Calculated properties

With r2SCAN, we obtain for LaPtAu (Pmma) a λ_dip (reflectance) of 510 nm and a reflectance at the dip of 40 %.
Calculations on ScSe2 (C2/m) with r2SCAN yield a C44 of 22.9 GPa, a C55 of 22.4 GPa, a C66 of 24.7 GPa, a C15 of 11.7 GPa, a C25 of 0.9 GPa and a C35 of -6.7 GPa.
Calculations on AmOI (P4/nmm) with HSE06 yield a calculated Eg of 2.1 eV.
With r2SCAN, we obtain for EuBiV2O8 (I-4m2) a me* (DOS) of 22 mₑ, a CB effective density of states at 300 K of 2.5e+21 per cm³, an energy of the next same-spin conduction band above the lowest conduction band of 2.74 eV, a mh* of 1.8 mₑ, a hole density-of-states effective mass of 2.8 mₑ and a hole effective density of states (Nv) at 300 K of 1.2e+20 per cm³.
Calculations on Na2Tl2B10O17 (C2/c) with r2SCAN yield a calculated minimum direct band gap of 4.69 eV and a calculated energy gap including spin-orbit interaction of 4.34 eV.
Calculations on Ba2Sr2Ca3 (R-3m) with r2SCAN yield a G-modulus of 6.7 GPa, a Young's modulus (Y) of 17.0 GPa, a Poisson's ratio of 0.27, a calculated density of 2.58 g/cm3, an incompressibility K of 12.1 GPa and an elastic anisotropy index Aᵁ of 4.5.
Calculations on NbS2I2 (C2/m) with HSE06 yield a calculated Eg of 2.2 eV.
Calculations on Rh3Pt4 (Immm) with r2SCAN (remark: metallic, and in good metals electrons carry most of the heat) yield a B/G of 2.35, a longitudinal sound velocity vL of 4.57 km/s, a transverse sound velocity of 2.38 km/s, an average sound velocity of 2.66 km/s, a Debye characteristic temperature of 324 K and a minimum lattice thermal conductivity of 0.87 W m⁻¹ K⁻¹.
Calculations on the 119Sn Mössbauer spectrum of Na3Sn4Cl12 (Im-3) with r²SCAN+rVV10 yield a chemical isomer shift of tin relative to SnO2 or CaSnO3 of 3.92 mm/s, a Sn quadrupole splitting of -0.15 mm/s, a Vzz(Sn) of 1.79 ×10²¹ V/m² and a Sn-site field-gradient asymmetry parameter of 0.00.
With r2SCAN, we obtain for In2Sn5 (R-3m) an optical absorption per unit volume of a small spherical particle in water between 400 and 700 nm of 3.7 μm²/μm³ and an optical absorption per unit volume of a small spherical particle in water between 700 and 1350 nm of 1.0 μm²/μm³.
Calculations on Ti4Mn2Zn3C3 (C2/c) with r2SCAN yield a Mn magnetic moment of 2.74 μB.
Experiment gives Fe2AlB2 (Cmmm) a volume of 9.28 Å³/atom (diffraction). With r2SCAN, we obtain for Fe2AlB2 MAB phase a volume per atom of 9 Å³/atom.
With r2SCAN, we obtain for La2Rh3PdGa4 (P-4m2) a G-modulus of 27.4 GPa, a Young's modulus (Y) of 76.4 GPa, a Poisson's ratio of 0.40, a calculated density of 8.52 g/cm3, an incompressibility K of 122 GPa and an elastic anisotropy index Aᵁ of 0.22.
Calculations on La4CoO8 (C2/c) with r²SCAN+U yield a me* of 3.00 mₑ.
Calculations on K2ThI6 (P-31m) with r²SCAN+rVV10 yield a m* of holes parallel to the (001) plane of 5.2 mₑ and a hole eff. mass (c direction) of 0.86 mₑ.
With HSE06, we obtain for ZnNiFeF6 (P42nm) a largest unsigned sphere-projected magnetic moment among iron sites of 3.48 μB and a largest unsigned sphere-projected magnetic moment among nickel sites of 1.76 μB.